CaNi2Si2 (I4/mmm, No. 139) by GGA-PBE → a-axis length 4.002 Å, lattice constant c 9.661 Å; vs experiment: a = 3.987, c = 9.672 Å (diffraction)
Mg4GeSiO8 (Ima2), Cu substituting for Mg (site 1 of 4), 1 in 8 by GGA-PBE (remark: doubtful) → net spin magnetization integrated over the cell 1 Bohr magnetons
In2SSe (P3m1, No. 156) by PBE+D3(BJ) → mean atomic volume 27 Å³/atom
Ag2CuSb (Pmn21, No. 31), (100) surface, 9.2 Å film by r²SCAN (remark: doubtful: it includes the strain energy of another functional's geometry) → γ_surf 0.5 J m-2
wurtzite TeZn, (11-20) surface, 4.4 Å film by SevenNet-l3i5 (machine-learned potential) → γ_surf 0.1 J m-2; vs experiment: TeZn (F-43m): surface energy = 0.56 J/m² ((110) face, fracture energy, fracture experiments)
AgBi2LiO6 (R3, No. 146) by GGA-PBEsol → formation enthalpy -0.9 eV atom⁻¹
L10 NiPd, (110) surface, 9.4 Å film by PET-OMat-S (machine-learned potential) → γ_surf 1.8 J m-2
GeMnPd (P-62m, No. 189), Mo substitutional on Mn (Mo(Mn)), 1 in 9 by GGA-PBEsol → substitutional energy 0.4 eV
Zn3SiGe2N6 (C2/m), neutral Zn vacancy (site 1 of 2), 36-atom cell, from the pure elements by PET-OMat-S+D3(BJ) (machine-learned potential) → E_form 1.9 eV
Al5As3InP2Sb (Cm, No. 8) by r²SCAN → avg. distance from In to its 4 NNs 2.584 Å, avg. distance from Al to its 4 NNs 2.480 Å
ilmenite NiTiO3 (R-3), (0001) surface, 9.2 Å film by GGA-PBE → electron affinity 4.8 eV
β1-NiZn (P4/mmm, No. 123), neutral Zn vacancy defect (v(Zn)), 32-atom cell, Zn-rich by PET-OMat-S (machine-learned potential) → E_form 2.0 eV
Cl6SnTl2 (Fm-3m, No. 225), (111) surface, 17.8 Å film by HSE06@PBE → electron affinity 4.5 eV
MgZnAl4O8 (I-4m2), Pb substituting for Al, 1 in 8 by GGA-PBEsol → substitutional energy 7.9 eV
NaCl-type AsLa, (001) surface, 6.1 Å film by r²SCAN → ionization potential (IP) 3.8 eV
C8NbSi4Ta3 (I-4m2, No. 119), neutral Ta vacancy defect (v(Ta)) (site 2 of 2), 32-atom cell, from the pure elements by WC (remark: doubtful: it includes the strain energy of another functional's geometry) → E_form 3.3 eV